DFT results

Zn2Ni3SbO8 (R-3m) by DFT-r2SCAN → total magnetic moment per atom 0.00 Bohr magnetons per atom
RhVO4 (P21) by r2SCAN+rVV10 → total magnetic moment per atom 0.00 Bohr magnetons per atom
Mn2(BO3)(CO3) (P1) by DFT-r2SCAN → volume 9.7 Å^3/atom
Cs2PbTe2 (Cmc21) by DFT-PBE → volume 52.3 Å^3/atom
MgFeTi2O6 (R3) by DFT-PBE → total magnetic moment per atom 0.40 Bohr magnetons per atom
Li2GeF6 (P-31m) by r2SCAN+rVV10 → G-modulus 15 GPa, modulus of elasticity in tension 38 GPa
TiAl (Pmma) by DFT-r2SCAN → maximum local magnetic moment 0.72 Bohr magnetons, magnetisation μ0M 0.00 T, magnitude of the spin polarisation P at the Fermi energy 0.0 %, ferromagnetic stabilization energy relative to the lowest competing magnetic order -24 meV per magnetic atom
Mn2WO5 (I41/amd) by r2SCAN+U → maximum local magnetic moment 4.26 Bohr magnetons, magnetisation μ0M 0.00 T, ferromagnetic stabilization energy relative to the lowest competing magnetic order -31 meV per magnetic atom
Lu3GaO6 (P21/c) by DFT-r2SCAN → density 9.66 g/cm³, energy relative to the most stable decomposition products 94 meV/atom, cohesive energy Ec 6.63 eV per atom
AuCdSn (P-3m1) by DFT-r2SCAN → volume 25.4 Å^3/atom
LaTiF7 (Pmmn) by r2SCAN+rVV10 → bulk modulus B0 42 GPa
TaBO4 (I41/a) by DFT-r2SCAN → bulk modulus B0 321 GPa
RbLaHf2O6 (I-42m) by DFT-r2SCAN → density 8.11 g/cm³, energy relative to the most stable decomposition products 52 meV/atom, cohesive energy Ec 6.93 eV per atom
ZrMn6Sn4Ge2 (P6/mmm) by DFT-r2SCAN → total magnetic moment per atom 0.00 Bohr magnetons per atom
Pa(BH4)4 (I-42m) by DFT-r2SCAN → volume 7.1 Å^3/atom
Ba2ZrSnO6 (Fm-3m) by DFT-HSE06 → calculated smallest direct band-gap energy Eg,dir 5.99 eV, calculated band gap including spin-orbit coupling 5.94 eV, density 6.72 g/cm³, energy relative to the most stable decomposition products -11 meV/atom; vs experimental value: BaZr0.5Sn0.5O3 (alloy, Pm-3m): band gap 4.2 eV (UV-vis diffuse reflectance at room temperature)
Y(BH4)Br2 (Imm2) by DFT-r2SCAN → electronic contribution to the dielectric constant from r2SCAN 3.33
CrTiS2 (P-3m1) by DFT-PBE → E_f -0.98 eV per atom
FeNBr2 (C2) by r2SCAN+U+rVV10 → maximum local magnetic moment 3.60 Bohr magnetons, magnetisation μ0M 0.00 T, ferromagnetic stabilization energy relative to the lowest competing magnetic order -1 meV per magnetic atom
ScBeGe (P63/mmc) by DFT-r2SCAN → density 4.50 g/cm³, cohesive energy Ec 4.55 eV per atom, D(EF) 0.418 per eV per atom
Th6O3N3Te8 (Amm2) by r2SCAN+rVV10 → E_f -2.05 eV per atom
WO2 (R3m) by DFT-PBE → volume 13.9 Å^3/atom; vs experimental value: WO2 (P21/c): volume 11.09 Å³/atom (diffraction)
MgIn2Te4 (I-4) by a fit to the RPA's screening (on r2SCAN's bands) → screening parameter 1.12 Å⁻¹
BiUTe (P4/nmm) by r2SCAN+rVV10 → density 10.41 g/cm³, energy relative to the most stable decomposition products -121 meV/atom, cohesive energy Ec 4.50 eV per atom, D(EF) 0.56 per eV per atom